First-principles data

Cs₂TiSnW₂O₈(AsO₄)₂ (P3, trigonal) | DD-r²SCANH with spin-orbit coupling | calculated E_gap 6.13 eV
K₂BaNiV₂O₈ (P3̄m1, trigonal) | DFT-HSE06 | calculated E_gap 5.05 eV
rubidium perrhenate (F4̄3m, cubic) | PBE0 | calculated E_gap 6.86 eV
Li2RhH3 (Cmmm) | DFT-r2SCAN | calculated E_gap 0.00 eV
hafnium oxide (C2/m, monoclinic) | PBE0 | calculated E_gap 6.65 eV [experimental value: HfO2 (phase not stated): band gap 5.8 eV (approximate value)]
NaTaSe₂ (P6₃/mmc, hexagonal) | DFT-HSE06 | calculated E_gap 0.91 eV
AlS (Imm2) | DD-RSH-CAM | calculated E_gap 2.78 eV
CuNbMoO₆ (Cm, monoclinic) | DFT-HSE06 | calculated E_gap 1.06 eV
ordered Cs₂.₅Rb₀.₅InBiAs (Cm, monoclinic) | r²SCAN+rVV10 | calculated E_gap 0.64 eV
La₇BiP₃S₃ (R3, rhombohedral) | DFT-r2SCAN | calculated E_gap 0.00 eV
IrSiS (P2₁/c, monoclinic) | DFT-HSE06 | calculated E_gap 1.87 eV
Cs7LiPb8 (Pa-3) | DFT-HSE06 | calculated E_gap 1.28 eV
ordered Mg₀.₅Zn₀.₅Te (P4̄m2, tetragonal) | DFT-HSE06 | calculated E_gap 2.55 eV
Re₂IrB₆ (P6̄2m, hexagonal) | DFT-HSE06 | calculated E_gap 0.00 eV
Nd₂InN₃ (Pnma, orthorhombic) | DFT-r2SCAN (remark: 4f levels left out) | calculated E_gap 1.23 eV
ordered CdGeAs₀.₅P₁.₅ (Pc, monoclinic) | G0W0 with spin-orbit coupling | calculated E_gap 1.49 eV
Tl₃AsTe₃ (P2₁3, cubic) | r²SCAN+rVV10 | calculated E_gap 0.64 eV
gallium(II) sulfide (Pnma, orthorhombic) | DFT-r2SCAN | calculated E_gap 2.18 eV [experimental value: GaS (β): band gap 2.5 eV (indirect)]
mercury(II) metavanadate (C2/m, monoclinic) | QSGW | calculated E_gap 4.45 eV
MgSc2S4 (Fd-3m) | DFT-HSE06 | calculated E_gap 2.63 eV [experimental value: band gap 3.0 eV (powder, 300 K, optical)]
CuBe₃AlO₅ (P6₃mc, hexagonal) | DFT-HSE06 | calculated E_gap 3.72 eV
Cu(CO)(PF₆) (P2₁3, cubic) | r²SCAN+U+rVV10 | calculated E_gap 4.91 eV
ZnGaPS (R3m, rhombohedral) | DD-r²SCANH with spin-orbit coupling | calculated E_gap 2.99 eV
Ta2NiAl3 (R-3m) | DFT-r2SCAN | calculated E_gap 0.00 eV
Tl₂CuZnScTe₄ (R3m, rhombohedral) | DFT-HSE06 | calculated E_gap 0.79 eV
Al7Sn2GeSiSb7 (P3m1) | DFT-HSE06 | calculated E_gap 0.68 eV
LiBe₂GaSe₄ (Pmn2₁, orthorhombic) | DD-RSH-CAM with spin-orbit coupling | calculated E_gap 3.81 eV
AgAl₃As₂Se₂ (P4̄m2, tetragonal) | DFT-HSE06 | calculated E_gap 2.08 eV
indium(III) selenide (Cm, monoclinic) | DFT-HSE06 | calculated E_gap 1.23 eV [experimental value: In2Se3 (phase not stated): band gap 1.25 eV (298 K)]
Cs₆Lu₈O₁₂(O₂)₃ (P1̄, triclinic) | r²SCAN0 | calculated E_gap 4.46 eV
SrCa₃Al₃Si₅ (Pmm2, orthorhombic) | DFT-r2SCAN | calculated E_gap 0.00 eV
MnFeNi8 (P4/m) | DFT-r2SCAN | calculated E_gap 0.00 eV